Q: What does GGA-PBEsol give for Li4NbO4 (I4/m)?
A: The lattice constant a is 7.634 Å, the lattice constant c is 3.257 Å, the density is 3.231 g/cm³, the mean distance to the nearest neighbour is 1.924 Å, the shortest distance from O to its first shell of neighbours is 1.922 Å and the longest distance from O to its first shell of neighbours is 2.044 Å.

Task: estimate the rev-vdW-DF2 result for tetragonal ClFe2P (P4mm, #99) (under uniaxial strain of -1% in the [110] direction).
Answer: lattice constant a 3.421 Å, lattice constant c 5.689 Å, density 4.443 g/cm³, mean distance to the nearest neighbour 2.313 Å, shortest distance from P to its first shell of neighbours 2.283 Å and longest distance from P to its first shell of neighbours 2.283 Å

Q: What does GGA-PBE give for AuIn (P4/mmm) (+1% uniaxial strain along [001])?
A: The lattice constant a is 3.771 Å, the lattice constant c is 3.009 Å, the density is 12.10 g/cm³, the mean distance to the nearest neighbour is 3.009 Å, the shortest distance from In to its first shell of neighbours is 3.009 Å and the longest distance from In to its first shell of neighbours is 3.061 Å.

Q: What does GGA-PBEsol give for tetragonal Cl6Cs2PbSn (P4/m, #83)?
A: The lattice constant a is 7.731 Å, the lattice constant c is 5.622 Å, the density is 3.976 g/cm³, the mean distance to the nearest neighbour is 2.933 Å, the shortest distance from Cl to its first shell of neighbours is 2.769 Å and the longest distance from Cl to its first shell of neighbours is 2.831 Å.

Q: What does GGA-PBE give for Al2AsSb (R3m)?
A: The lattice constant a is 4.230 Å, the lattice constant c is 20.77 Å, the density is 3.879 g/cm³, the mean distance to the nearest neighbour is 2.542 Å, the shortest distance from As to its first shell of neighbours is 2.488 Å and the longest distance from As to its first shell of neighbours is 2.555 Å.

Task: estimate the r²SCAN result for trigonal Al3Pt2 (P-3m1, #164).
Answer: lattice constant a 4.210 Å, lattice constant c 5.185 Å, density 9.828 g/cm³ and mean distance to the nearest neighbour 2.510 Å
As measured, Al3Pt2 (P-3m1) has a = 4.207, c = 5.173 Å (Ni2Al3 type, powder XRD with LaB6 standard). As measured, Al3Pt2 (phase not stated) has a density of 9.862 g/cm³ (phase stable below 1794 K, X-ray).

Task: estimate the GGA-PBE result for a freestanding sheet of indium antimonide.
Answer: lattice constant a 4.642 Å, mean distance to the nearest neighbour 2.988 Å and height between the outermost atoms 3.762 Å

Q: What does GGA-PBEsol give for tetragonal cesium silver bismuth bromide (P4/mmm, #123)?
A: The lattice constant a is 5.621 Å, the lattice constant c is 11.40 Å, the density is 4.896 g/cm³, the mean distance to the nearest neighbour is 2.980 Å, the shortest distance from Ag to its first shell of neighbours is 2.811 Å and the longest distance from Ag to its first shell of neighbours is 2.881 Å.

Task: estimate the GGA-PBE result for 2H-copper indium oxide (P63/mmc, #194) (+0.8% (11-20) biaxial strain).
Answer: lattice constant a 3.374 Å, lattice constant c 11.77 Å, density 6.067 g/cm³, mean distance to the nearest neighbour 1.951 Å, shortest distance from O to its first shell of neighbours 1.862 Å and longest distance from O to its first shell of neighbours 1.862 Å

Q: What does GGA-PBE give for orthorhombic CrSi3Tb (Cmmm, #65)?
A: The lattice constant a is 3.900 Å, the lattice constant b is 22.44 Å and the lattice constant c is 3.985 Å.

Q: What does GGA-PBEsol give for monoclinic Hf2N3V (P21/m, #11) (FM)?
A: The lattice constant a is 5.335 Å, the lattice constant b is 3.109 Å, the lattice constant c is 7.599 Å, the density is 11.86 g/cm³, the mean distance to the nearest neighbour is 2.153 Å and the β of the conventional cell is 90.88 °.

Task: estimate the GGA-PBE result for DyFe3BC2 (P63mc).
Answer: lattice constant a 3.346 Å and lattice constant c 16.29 Å

Q: What does r²SCAN give for trigonal HgSe2Zn (P3m1, #156) (under 1.5 GPa pressure)?
A: The lattice constant a is 4.129 Å, the lattice constant c is 27.53 Å, the density is 6.928 g/cm³, the mean distance to the nearest neighbour is 2.500 Å, the shortest distance from Hg to its first shell of neighbours is 2.611 Å and the longest distance from Hg to its first shell of neighbours is 2.630 Å.

Task: estimate the r²SCAN result for orthorhombic Li7Sn2 (Cmmm, #65) (under uniaxial strain of +1.5% in the [010] direction).
Answer: lattice constant a 9.714 Å, lattice constant b 13.97 Å, lattice constant c 4.707 Å, density 2.974 g/cm³, mean distance to the nearest neighbour 2.743 Å and shortest distance from Sn to its first shell of neighbours 2.824 Å
When Li7Sn2 (Cmmm) is measured, a = 9.8, b = 13.8, c = 4.75 Å (diffraction, on the paper's own axes). When unstrained Li7Sn2 (orthorhombic, Cmmm) is measured, the density is 2.99 g/cm³ (directly measured density).

Task: estimate the GGA-PBE result for rhombohedral BiLa2O6Ru (R3, #146) (remark: doubtful: the cell's symmetry or starting geometry may have kept it from a lower structure).
Answer: lattice constant a 5.962 Å, lattice constant c 14.84 Å, density 7.457 g/cm³ and mean distance to the nearest neighbour 2.174 Å

Q: What does r²SCAN give for cubic perovskite yttrium orthoaluminate?
A: The lattice constant a is 3.681 Å, the density is 5.456 g/cm³, the mean distance to the nearest neighbour is 1.993 Å, the shortest distance from Y to its first shell of neighbours is 2.603 Å and the longest distance from Y to its first shell of neighbours is 2.603 Å.
When YAlO3 (orthorhombic, Pnma) is measured, the density is 5.35 g/cm³ (single crystal, undoped).